Calculated properties

diamond-cubic Ge, external pressure of 6 GPa by MS2 → cell volume per atom 21.3 Å³ per atom; vs measured: Ge (Fd-3m) at ambient pressure: volume 22.64 Å³/atom (298 K, diffraction)
cubic antiperovskite AuRb₃O by PBEsol → cell volume per atom 32.8 Å³ per atom; vs measured: volume 33.29 Å³/atom (diffraction)
fcc Cu, -1.6% equibiaxial strain in (001) by rVV10 → cell volume per atom 12.1 Å³ per atom; vs measured: unstrained Cu (Fm-3m): volume 11.58 Å³/atom (diffraction)
L21 InPd₂Y by PBEsol → cell volume per atom 18.7 Å³ per atom